Calculated properties

We ran HSE06+D3 on GaSeBr [Pca21] and found that its volume is 26.9 Å³ per atom.
We ran r²SCAN+rVV10 on CsAgBrCl [P4/nmm] and found that its volume is 33.1 Å³ per atom.
We ran r²SCAN+rVV10 on RbGeIBr2 [Pmc21] and found that its volume is 35.6 Å³ per atom.
When Ba$_2$Y$_6$Mg$_7$ [I4/mmm] is calculated with DFT (r2SCAN), the volume is 31.4 Å³ per atom.
We ran r²SCAN+rVV10 on CsPdCl$_3$ [Ibam] and found that its volume is 29.8 Å³ per atom.
We ran r²SCAN+rVV10 on Sn(NH2)2 [Cmc21] and found that its volume is 10.5 Å³ per atom.
When Ga$_3$Te$_4$Cl [P2$_1$/m] is calculated with r²SCAN+rVV10, the volume is 31.1 Å³ per atom.
When NbFe2 [Fd-3m] is calculated with DFT (r2SCAN), the volume is 13.7 Å³ per atom.
In the lab, PbS (Fm-3m) shows a volume of 26.15 Å³/atom (diffraction). We ran r²SCAN+rVV10 on galena (lead monosulfide) [Fm-3m] and found that its volume is 26.2 Å³ per atom.
When Rb2U3O8(IO3)4 (P-1) is measured, the volume is 16.90 Å³/atom (diffraction). When Rb$_2$U$_3$O$_8$(IO$_3$)$_4$ [P-1] is calculated with DFT (r2SCAN), the volume is 17.3 Å³ per atom.
We ran r²SCAN+rVV10 on Tl$_2$CdSiTe$_4$ [I-42m] and found that its volume is 31.5 Å³ per atom.
We ran r²SCAN+rVV10 on BeHI [Cmc21] and found that its volume is 19.9 Å³ per atom.
When MoBeB [I4$_1$md] is calculated with DFT (r2SCAN), the volume is 9.3 Å³ per atom.
When NaLi$_3$TiO$_4$ [I4/m] is calculated with r²SCAN+rVV10, the volume is 10.8 Å³ per atom.
We ran DFT (r2SCAN) on Li$_2$SrZrF$_8$ [I-4] and found that its volume is 12.2 Å³ per atom.
We ran rev-vdW-DF2 on Ca$_2$Cu$_3$O$_5$ [Cmmm] and found that its volume is 11.8 Å³ per atom.